At the OFR2 level, a substitutional vanadium impurity at the tin site in Sn2Ir in Fm-3m, cubic (sublattice concentration 1/16) shows a density of electronic states g(E) within roughly 0.4 eV on either side of the Fermi level of 0.429 states/eV per atom. According to r²SCAN, the (100) surface of ZrRu2Si2 in I4/mmm (4.1 Å film) has a work function Φ of 4.8 eV. According to r²SCAN, the (010) surface plane of NbCrCa2O6 in P2_1/c, monoclinic (film thickness 8.2 Å) (remark: not the ground state) has a net magnetic moment μ of 0.3 μ_B/atom. At the MS0 level, In4CuPt2 in R-3m, rhombohedral (remark: doubtful: it includes the strain energy of another functional's geometry) shows a formation energy per atom of -0.4 eV per atom. At the PET-MAD-S 1.6 (machine-learned potential) level, B4AlSb2PAs2 in Imm2, orthorhombic shows an aggregate compressional wave velocity V_P of 6.577 km s⁻¹, a polycrystalline transverse sound velocity of 4.038 km s⁻¹ and a θ_D^el of 519.4 K. At the r²SCAN level, a neutral V_O center in Ti8C5O3 in R-3m, rhombohedral (32-atom supercell) shows an average outward displacement of the defect's nearest neighbors of 0.013 Å and a displacement d_max of the most displaced host atom of 0.039 Å. At the HSE06+D3(BJ) level, Zr2TaSe4STe in Cm shows a density of electronic states g(E) within roughly 0.4 eV on either side of the Fermi level of 0.292 states/eV per atom and a mixing energy relative to Zr2TaSe5Te and Zr2TaS5Te in the Cm structure of 3.984 meV/atom. At the r²SCAN level, a Cd_V center in zircon VLuO4 (sublattice concentration 1/6) shows a net spin magnetic moment per cell of 3 μB and a largest single-site spin moment (m_max) of 0.562 μB. According to LDA, a neutral V_Se center in CrAsSe in Pca2_1, orthorhombic (24-site supercell, all Δμ = 0 relative to the elemental phases) (remark: doubtful: it includes the strain energy of another functional's geometry) has a formation energy E_f of 3.3 eV. According to rVV10, a neutral V_Hf center in ordered Hf0.5Ti0.5Se1.5Te0.5 in Pm, monoclinic (24-site supercell, all Δμ = 0 relative to the elemental phases) (remark: doubtful: the cell, or its vacuum, may be too small for this result) has a formation energy E_f of 5.0 eV. At the PBEsol level, In6NP3As2 in Cm shows a unit cell dimension a of 15.19 Å, a lattice constant b of 4.096 Å, a unit-cell edge length c of 9.760 Å and a cell angle beta (conventional cell) of 105.8 degrees. At the HSE06 level, the (11-20) surface plane of PdPt in P-6m2, hexagonal (film thickness 4.1 Å) (remark: doubtful: it includes the strain energy of another functional's geometry) shows a specific surface energy of 1.8 J/m^2. At the r2SCAN0 level, a Lu_In center in ZnGaInO4 in R3m, rhombohedral (sublattice concentration 1/4) shows a theoretical max. energy gap near E_F of 4.331 eV and a theoretical E_LUMO − E_HOMO of 4.331 eV. Experimentally, undoped ZnGaInO4 (R-3m) has a band gap of 3.27 eV (powder, optical gap). According to rVV10, a sheet of TiMo2S6 in Cm (2 layers) has a theoretical band-gap energy of 0.0 eV. At the HSE06 level, Cd substituting for Zn in BaLa2ZnO5 in I4/mcm (1 in 4) (remark: doubtful: it includes the strain energy of another functional's geometry) shows an energy of substitution of 1.7 eV. According to SevenNet-l3i5 (machine-learned potential), the (110) surface plane of Sn3Pd4Mg2 in C2/m, monoclinic (film thickness 7.8 Å) has a specific surface energy of 0.7 J/m^2. At the MS-B86bl level, CdPb2SeTe2 in P-3m1, trigonal shows a theoretical max. energy gap near E_F of 0.217 eV and a theoretical E_LUMO − E_HOMO of 0.217 eV. At the PBEsol level, SrPb2TeSe2 in Imm2 shows an atomic volume of 31 Å³/atom. At the PBEsol+DMFT level, GaTi3Zr3Sb2 in P-62m, hexagonal shows a maximum long-time d-shell magnetic moment in the paramagnetic phase of 0.089 μB, a maximum instantaneous local moment of a d shell of 1.645 μB and a ratio of the quasiparticle effective mass to the band mass of 1.110. According to GAM, a Ta_Hf center in ordered Hf0.5Ti0.5NiGe2 in P4mm, tetragonal (sublattice concentration 1/4) has a density of electronic states g(E) within roughly 0.4 eV on either side of the Fermi level of 0.673 states/eV per atom. According to DD-r2SCANH, a Pt_Ge center in ZnGeO3 in Pnma, orthorhombic (sublattice concentration 1/8) has a theoretical max. energy gap near E_F of 4.490 eV and a theoretical E_LUMO − E_HOMO of 4.490 eV. According to r2SCAN+SOC, Ga2In2Sc3N7 in R3m, rhombohedral has a formation energy per atom of -0.9 eV per atom. According to r²SCAN, an isolated sheet of ordered W0.5Mo0.5S1.5Se0.5 has a theoretical band-gap energy of 1.7 eV. At the LDA level, W substituting for Ti in TiRh2Sn in I4/mmm (1 in 8) shows a density of electronic states g(E) within roughly 0.4 eV on either side of the Fermi level of 0.665 states/eV per atom.